Simulation summary

formula; symmetry; experiment; functional; remark; result
monoclinic Ca2InO6Pt; P2_1/c; -; r2SCAN; -; calculated band gap with SOC 0.00 eV
tetragonal GaPt4Sn3Y2; P-4m2; -; r2SCAN; -; cell volume per atom 20.9 Å³/atom
orthorhombic CoHfNiPt; Pmmm; -; r2SCAN; -; "Pt 5d orbital occupancy per atom 8.9; centre of gravity of the occupied Pt 5d states with respect to the Fermi energy -4.41 eV"
tetragonal ordered AuIn1.5Al0.5; P-4m2; -; r2SCAN; metallic, and in good metals electrons carry most of the heat; "ratio of bulk to shear moduli (K/G) 2.99; P-wave velocity VP 3.49 km s⁻¹; transverse speed of sound 1.68 km s⁻¹; average speed of sound 1.89 km s⁻¹; Debye temperature θD 200 K; minimum lattice thermal conductivity κ_min 0.48 W m⁻¹ K⁻¹"
hexagonal BCaRh4; P6/mmm; -; r2SCAN; -; "400–700 nm absorption cross section per volume of a sphere in water in the small-particle limit 14 μm²/μm³; 700–1350 nm absorption cross section per volume of a sphere in water in the small-particle limit 4.4 μm²/μm³"
monoclinic As2O16Rb4U3; P2_1/m; -; r2SCAN; -; ΔEf -2.59 eV atom⁻¹
La4MgZn2Al; R-3m; -; r2SCAN; -; "Zn NQCC (absolute value) 0.546 MHz; maximum zinc nuclear quadrupole resonance (NQR) frequency 0.164 MHz; main component Vzz of the EFG tensor at Al -0.01 ×10²¹ V/m²"
monoclinic La2Pt; C2/m; -; r2SCAN; -; "resistivity–mean free path product along the worst axis 30.9 ×10⁻¹⁶ Ω m²; transport spin polarization -6 %"
TbTmH2Br4; P-6m2; -; r2SCAN+rVV10; -; "closest Tb–H contact distance 2.18 Å; closest Tm–H contact distance 2.18 Å; closest Tm–Br contact distance 2.88 Å; closest Tb–Br contact distance 2.91 Å"
triclinic C16H14O6; P-1; -; r2SCAN+rVV10; -; "hull distance 250 meV atom⁻¹; cohesive energy Ec 5.11 eV atom⁻¹; crystallographic density Dx 1.59 g/cm3"
Ra2Ca2Bi2O; I4/mmm; -; HSE06; -; "calculated Eg (direct) 0.93 eV; calculated band gap with SOC 0.27 eV; calculated minimum direct band gap with spin-orbit coupling 0.27 eV"
trigonal Cl6NbV; P-31m; -; r2SCAN+U+rVV10; -; "closest Nb–Cl contact distance 2.42 Å; closest V–Cl contact distance 2.47 Å"
NiIr5; Cmmm; -; r2SCAN; -; "ε2^inter(3 eV) 18; ε2^inter(5 eV) 6.5"
rhombohedral BiLaTeY; R3m; -; r2SCAN+rVV10; metallic, and in good metals electrons carry most of the heat; "ratio of bulk to shear moduli (K/G) 1.83; P-wave velocity VP 3.79 km s⁻¹; transverse speed of sound 2.13 km s⁻¹; average speed of sound 2.37 km s⁻¹; Debye temperature θD 221 K; minimum lattice thermal conductivity κ_min 0.44 W m⁻¹ K⁻¹"
orthorhombic IPuSe; Pmmn; -; r2SCAN+rVV10; -; centroid of the occupied I 5p PDOS (E_VBM = 0) -2.32 eV
monoclinic Co2Ni2Pt; C2/m; -; r2SCAN; -; average interband ε₂ between 800 and 2500 nm 48
NiGeO3; R-3; -; r2SCAN+U; -; avg. spin mag. moment per Ni (own + induced) 2 Bohr magnetons
C17H8Br2O3; C2/c; -; r2SCAN+rVV10; -; calculated electronic band gap 2.28 eV
monoclinic Ag2F8NaSn; P2/m; -; r2SCAN+rVV10 shifted to the HSE06 gap; -; "refractive index in the long-wavelength limit 1.97; optical dielectric constant 3.88; RI at 589 nm 1.28; optical anisotropy Δn in the long-wavelength limit 1.065; 589 nm birefringence 1.091; direct-transition absorption onset at α = 1 × 10⁴ cm⁻¹ 1.22 eV"
Co2Pd9Pt; P4/mmm; -; r2SCAN; -; "Co 3d orbital occupancy per atom 7.5; centre of gravity of the occupied Co 3d states with respect to the Fermi energy -2.66 eV; Pd 4d orbital occupancy per atom 9.3; centre of gravity of the occupied Pd 4d states with respect to the Fermi energy -2.79 eV; Pt 5d orbital occupancy per atom 9.0; centre of gravity of the occupied Pt 5d states with respect to the Fermi energy -2.78 eV"
monoclinic Au2Ba2Bi3; C2/m; -; r2SCAN+rVV10; -; "bare intraband plasma frequency ħω_p 3.14 eV; smallest eigenvalue of the unscreened plasma frequency tensor 2.40 eV; energy of the lowest plasmon mode 10.19 eV; LSPR quality factor −ε′/ε″ (λ = 633 nm) 0.15; solar absorptance at zero transmittance 44 %; visible transmittance T_vis at a film thickness of 10 nm 28 %"
cubic CrNb3O12Sr4; Im-3m; -; r2SCAN+U; -; ΔEf -3.14 eV atom⁻¹
trigonal In2Mg2Te5; P-3m1; -; r2SCAN+rVV10 shifted to the HSE06 gap; -; "calculated offset of the absorption onset above the band gap 0.43 eV; direct-transition absorption onset at α = 10 × 10⁴ cm⁻¹ 2.23 eV; α_direct at λ = 589 nm 7.1 per μm; η_max of an ideal 0.5 μm thick solar cell (direct transitions only) 23.3 %"
rhombohedral AgSSbSe; R3m; -; r2SCAN+rVV10; -; "elastic tensor component C11 78.8 GPa; elastic tensor component C12 75.0 GPa; elastic tensor component C13 16.7 GPa; elastic tensor component C33 44.1 GPa; elastic tensor component C44 11.9 GPa; elastic tensor component C14 -5.4 GPa"
K3Sc3SnS8; R-3m; -; HSE06; -; "calculated Eg (direct) 1.51 eV; calculated band gap with SOC 1.48 eV; calculated minimum direct band gap with spin-orbit coupling 1.48 eV"
LiAu3; Pm-3m; volume = 15.68 Å³/atom (diffraction); r2SCAN; -; cell volume per atom 16.3 Å³/atom
monoclinic Ag2Te3Ti; C2/m; -; r2SCAN+rVV10; -; "main component Vzz of the EFG tensor at Ti -3.17 ×10²¹ V/m²; titanium electric field gradient (EFG) asymmetry parameter 0.17; Ti NQCC (absolute value) 18.9 MHz; maximum titanium nuclear quadrupole resonance (NQR) frequency 4.04 MHz"
monoclinic Br5KPu; C2/c; -; r2SCAN+U; -; "average atomic basin volume of potassium from Bader analysis 23.3 Å^3; average atomic basin volume of plutonium from Bader analysis 19.5 Å^3; average atomic basin volume of bromine from Bader analysis 42.4 Å^3"
orthorhombic CrN3Sr; Cmcm; -; r2SCAN; -; "average net Bader charge per Sr atom 1.57 e; average net Bader charge per Cr atom 1.56 e; average net Bader charge per N atom -1.04 e"
Gd2PuO6; P-3m1; -; r2SCAN; -; "effective density of states for holes at room temperature 7.6e+19 cm^-3; VB1–VB2 splitting in the spin channel of the VBM 0.66 eV; magnitude of the VBM offset between spin channels 0.83 eV"
orthorhombic MgPt2Rh; Cmmm; -; r2SCAN; -; "CIELAB lightness L* 87; color coordinate a* 0.00; CIELAB b* 5; C* 5"
tetragonal CCeCr2Si2; P4/mmm; -; r2SCAN; -; "main component Vzz of the EFG tensor at Cr -4.81 ×10²¹ V/m²; chromium electric field gradient (EFG) asymmetry parameter 0.20; Cr NQCC (absolute value) 17.5 MHz; maximum chromium nuclear quadrupole resonance (NQR) frequency 8.79 MHz; main component Vzz of the EFG tensor at Si 1.93 ×10²¹ V/m²; silicon electric field gradient (EFG) asymmetry parameter 0.00"